Computed values

[r²SCAN] TiNbNi₂ intermetallic (R3m): volume = 14 Å³/atom
[r²SCAN] platinum gallium oxide (PtGaO₄) (I4₁md): volume = 10 Å³/atom
[r²SCAN+rVV10] Te₂S₅ (P3₁21): volume = 27 Å³/atom
[r²SCAN+rVV10] Sc₃Si₄Bi₃ (P6₃/mmc): volume = 23 Å³/atom
[r²SCAN] Co₃Pt₇ intermetallic (C2/m): volume = 14 Å³/atom
[HSE] bismuth iron oxide (BiFeO₃) (Pm): volume = 14 Å³/atom; vs lab value: BiFeO3 (R3c): volume = 12.47 Å³/atom (295 K, diffraction)
[r²SCAN+rVV10] silver gallium phosphide (Ag₃Ga₂P₃) (P1): volume = 19 Å³/atom
[r²SCAN+rVV10] aluminum tin tantalum oxide (AlSnTaO₆) (P321): volume = 11 Å³/atom